{"formula": "tetragonal Co4RhTi5", "sg": "P4/mmm, #123", "xc": "DFT-PBEsol", "average volume per atom [Å³/atom]": 13}
{"formula": "orthorhombic ZnCu2Sr2", "sg": "Immm, #71", "xc": "PET-OMat-S (machine-learned potential)", "average volume per atom [Å³/atom]": 25}
{"formula": "tetragonal NiCo2W", "sg": "P4/mmm, #123", "xc": "DFT-PBEsol", "average volume per atom [Å³/atom]": 11}
{"formula": "orthorhombic Sc4CSeS2", "sg": "Cmmm, #65", "xc": "DFT (r2SCAN)", "average volume per atom [Å³/atom]": 17}
{"formula": "tetragonal CoCuLuP2", "sg": "I-4m2, #119", "xc": "MACE-MPA-0 (machine-learned potential)", "average volume per atom [Å³/atom]": 14}
{"formula": "triclinic Ni4PtPd3Fe6", "sg": "P1, #1", "xc": "DFT-PBEsol", "average volume per atom [Å³/atom]": 12}
{"formula": "orthorhombic Pt4ZrHfSc2La2", "sg": "C222, #21", "xc": "DFT (r2SCAN)", "average volume per atom [Å³/atom]": 23}
{"formula": "monoclinic BiLa4As2Te", "sg": "P2/m, #10", "xc": "HSE12s", "average volume per atom [Å³/atom]": 32}
{"formula": "Mn4Fe3RuNi4Ga4", "sg": "P-43m", "xc": "DFT (LDA)", "average volume per atom [Å³/atom]": 11}
{"formula": "monoclinic FeMn3B2C2", "sg": "Pm, #6", "xc": "r2SCAN+rVV10", "average volume per atom [Å³/atom]": 9}
{"formula": "tetragonal CuY2O4", "sg": "I4/mmm, #139", "xc": "DFT (r2SCAN)", "average volume per atom [Å³/atom]": 12}
{"formula": "orthorhombic Ru6Nb3Ta", "sg": "Amm2, #38", "xc": "DFT (r2SCAN)", "average volume per atom [Å³/atom]": 16}
{"formula": "orthorhombic Cu6SbAsSe8", "sg": "Amm2, #38", "xc": "PET-OMat-S (machine-learned potential)", "average volume per atom [Å³/atom]": 23}
{"formula": "monoclinic SiTe (silicon monotelluride)", "sg": "C2, #5", "xc": "r2SCAN+D3(BJ)", "average volume per atom [Å³/atom]": 31}
{"formula": "Ac4Cd4As3PO4", "sg": "I4mm", "xc": "DFT (r2SCAN)", "average volume per atom [Å³/atom]": 22}
{"formula": "cubic BiAgSr", "sg": "F-43m, #216", "experimental value": "BiAgSr (P63/mmc): volume 29.10 Å³/atom (diffraction)", "xc": "DFT (r2SCAN)", "average volume per atom [Å³/atom]": 31}